First-principles data

AlInPAs (space group P3m1), -1.5% axial strain in the [1-100] direction / PET-OMAD-S+D3(BJ) (machine-learned potential) / volume: 23.2 Å³ per atom
Al5Ag (space group P4/mmm) / GGA-PBEsol / volume: 16.3 Å³ per atom
Hf3Co2Ir2Si5 (space group Pmm2) / BEEF-vdW / volume: 16.5 Å³ per atom
HfSc2SrO6 (space group P4/mmm) / GGA-PBEsol / volume: 12.4 Å³ per atom
SO2 (space group Aea2), under 1.5 GPa pressure / r²SCAN+D3(BJ) / volume: 15.4 Å³ per atom [expt.: SO2 (Aea2) at ambient pressure: volume = 18.45 Å³/atom (143 K, diffraction)]
IrZrAs (space group P4/nmm) / r²SCAN+SOC / volume: 20.0 Å³ per atom
Ag6SbPS6 (space group R3) / MACE-MPA-0 (machine-learned potential) / volume: 22.8 Å³ per atom
Ga5InP2Sb4 (space group P3m1), -0.75% (0001) biaxial strain / PET-MAD-S 1.6+D3(BJ) (machine-learned potential) / volume: 26.1 Å³ per atom
Pt3PdGeSi3 (space group R3m) / GGA-PBEsol / volume: 14.9 Å³ per atom
N-Nb2O5 (space group C2/m), -2.4% biaxial strain in the (001) plane / r²SCAN+rVV10 (remark: doubtful: the cell isn't fully relaxed) / volume: 13.5 Å³ per atom [expt.: unstrained Nb2O5 (C2/c): volume = 11.91 Å³/atom (diffraction)]
GeAs4STe6 (space group P-3m1) / r²SCAN+rVV10 / volume: 26.8 Å³ per atom
Ti5TaRu6 (space group Cmmm) / GGA-PBEsol / volume: 14.3 Å³ per atom
GaAl4N4As (space group I-4m2) / GGA-PBEsol / volume: 12.5 Å³ per atom
Sc2H2IBr3 (space group P3m1) / PET-MAD-S 1.6+D3(BJ) (machine-learned potential) / volume: 20.2 Å³ per atom
In2PdRh (space group P4/mmm), P4/mmm ordering, 33% unlike pairs / MACE-MPA-0 (machine-learned potential) / volume: 17.4 Å³ per atom
InBN2 (space group R3m) / PET-OMAD-S (machine-learned potential) / volume: 10.5 Å³ per atom
Al4PtNiIr4Mn2Hf4 (space group I-42m) / GGA-PBEsol / volume: 14.8 Å³ per atom
ordered In0.5Al0.5Te (space group I4/mcm), initial structure: C2/c / r²SCAN / volume: 31.3 Å³ per atom
Ni3Pt4Mn (space group I4/mmm) / GGA-PBEsol / volume: 13.0 Å³ per atom
Ba2SrIrSe6 (space group Fm-3m) / GGA-PBEsol / volume: 28.8 Å³ per atom
PdCo2Fe4Mn (space group I4/mmm) / r²SCAN / volume: 12.4 Å³ per atom
SnV2ZrSe8 (space group P-3m1), AFM, alternating (0001) planes / r²SCAN+D3(BJ) / volume: 23.0 Å³ per atom
Pt3Pd2Cu (space group P-3m1), at 9 GPa / r²SCAN / volume: 14.1 Å³ per atom
Sn2AgScSe4 (space group P1) / PET-OMat-S (machine-learned potential) / volume: 25.3 Å³ per atom